DFT results

Task: estimate the PBE result for Sr<sub>2</sub>Ba<sub>2</sub>IrRhO<sub>8</sub> (space group Amm2).
Answer: density of electronic states g(E) within roughly 0.4 eV on either side of the Fermi level 0.418 states/eV per atom, spin polarisation in the vicinity of the Fermi level -28.07 % and largest single-site spin moment (m<sub>max</sub>) 0.534 μ_B

Q: What does WC give for a Sb dopant on a W site (Sb<sub>W</sub>) in WMoN<sub>2</sub> (space group P6<sub>3</sub>/mmc) (1 out of 8)?
A: The density of electronic states g(E) within roughly 0.4 eV on either side of the Fermi level is 0.406 states/eV per atom.

Q: What does PBEsol give for a fergusonite yttrium niobate(010) slab (5.5 Å slab)?
A: The VBM depth below vacuum is 7.11 eV.

Q: What does PBE+D3(BJ) give for a Si dopant on a Ga site (Si<sub>Ga</sub>) (next to 1 In and 3 Se) in InGa<sub>3</sub>Se<sub>2</sub>S<sub>2</sub> (space group P3m1) (1 out of 12)?
A: The unit-cell parameter a is 3.764 Å, the lattice constant c is 15.73 Å, the mean distance between the dopant and its 4 nearest neighbours is 2.437 Å and the per-atom volume change ΔV/V<sub>0</sub> is -0.262 %.

Task: estimate the LDA result for a Fe dopant on a W site (Fe<sub>W</sub>) in TaWS<sub>4</sub> (space group P-6m2) (1 out of 4).
Answer: density of electronic states g(E) within roughly 0.4 eV on either side of the Fermi level 0.486 states/eV per atom, spin polarisation in the vicinity of the Fermi level 15.53 %, net μ<sub>spin</sub> per cell 1.472 μ_B and largest single-site spin moment (m<sub>max</sub>) 1.287 μ_B

Task: estimate the PBE+rVV10L result for TaP (tantalum phosphide) (space group Fm-3m).
Answer: density of electronic states g(E) within roughly 0.4 eV on either side of the Fermi level 0.621 states/eV per atom

Q: What does PBE give for VTaC<sub>2</sub> (space group P-6)?
A: The unit-cell parameter a is 5.095 Å, the lattice constant c is 5.893 Å, the crystal density is 9.623 g/cm³, the average distance from each atom to its closest neighbor is 2.075 Å and the average bond length from V to its 3 closest atoms is 2.052 Å.

Task: estimate the HSE06 result for the (110) facet of NbP (niobium phosphide) (space group I4<sub>1</sub>md) (4.7 Å slab).
Answer: computed electronic band gap 0.00 eV
As measured, bulk NbP (I41md) has a band gap of 0 eV (a metal, no gap).